Computed values

K2Ba2BiSb (P-4m2) / r2SCAN+D3(BJ)-ATM / static dielectric constant ε_0: 9.0
Na2Ga2SeTe3 (C2) / DFT (r2SCAN) / static dielectric constant ε_0: 9.3
MgNaAgSnS4 (I-4), +0.8% uniaxial strain parallel to [001] / DFT (r2SCAN) / static dielectric constant ε_0: 7.2
BaCa2SeO6 (R-3), +2% biaxial strain parallel to (0001) / DFT (r2SCAN) / static dielectric constant ε_0: 14.2
ordered Mg0.5Cd0.5O (R3m) / DFT (PBEsol) (remark: doubtful) / static dielectric constant ε_0: 8.7
CsRbO (F-43m) / DFT (PBEsol) / static dielectric constant ε_0: 12.9
Na2AlGaTe4 (I-42m) / r2SCAN+D3(BJ)-ATM (remark: doubtful) / static dielectric constant ε_0: 15.2
CsKIn2O2 (Cm) / DFT (PBEsol) / static dielectric constant ε_0: 11.7
BaSe3 (Aea2) / DFT (r2SCAN) (remark: doubtful) / static dielectric constant ε_0: 10.0
BiTaO4 (Cmc21) / DFT (r2SCAN) / static dielectric constant ε_0: 186.9; vs experiment: BiTaO4 (phase not stated): static permittivity 43.5 (ceramic, at microwave frequency)
YAlO3 (Pnma), at 6 GPa / DFT (PBEsol) / static dielectric constant ε_0: 15.9; vs experiment: YAlO3 (orthorhombic, Pnma) at ambient pressure: static permittivity 16 (at 1 MHz)
Rb2LiScF6 (Fm-3m) / DFT (r2SCAN) / static dielectric constant ε_0: 8.9
fergusonite LuTaO4 (C2/c), -1% uniaxial strain parallel to [001] / DFT (PBEsol) / static dielectric constant ε_0: 19.8; vs experiment: unstrained LuTaO4 (M'-type fergusonite, P2/a, P2/c): static permittivity 16.2 (ceramic, 300 K, infrared reflectivity fit)
LiTaIrAl (F-43m) / DFT (PBEsol) / static dielectric constant ε_0: 33.1
CdP2 (Pna21) / DFT (r2SCAN) / static dielectric constant ε_0: 10.6
KNa2H3F6 (C2/m) / DFT (PBEsol) / static dielectric constant ε_0: 5.1
Al5P2AsN2 (I-4m2), at 3 GPa / DFT (PBEsol) / static dielectric constant ε_0: 12.6
NaPt2Se3 (R-3m) / DFT (r2SCAN) (remark: doubtful) / static dielectric constant ε_0: 14.5
SrGaAlS4 (P4/nbm) / DFT (PBEsol) / static dielectric constant ε_0: 9.2
zinc-blende GaN (F-43m) / PBEsol+D3(BJ) / static dielectric constant ε_0: 10.3; vs experiment: static permittivity 9.3 (zincblende)
CsLiCdTe2 (I-4m2) / DFT (PBEsol) / static dielectric constant ε_0: 10.9
NaLi2YP2 (P-3m1), cell parameters taken from NaLi2AcP2 / DFT (PBEsol) (remark: doubtful) / static dielectric constant ε_0: 45.9
hexagonal LiO (P63/mmc), +1.5% shear strain between [0001] and [11-20] / DFT (PBEsol) / static dielectric constant ε_0: 9.4
YAgTe2 (P-3m1) / r2SCAN+D3(BJ)-ATM / static dielectric constant ε_0: 22.1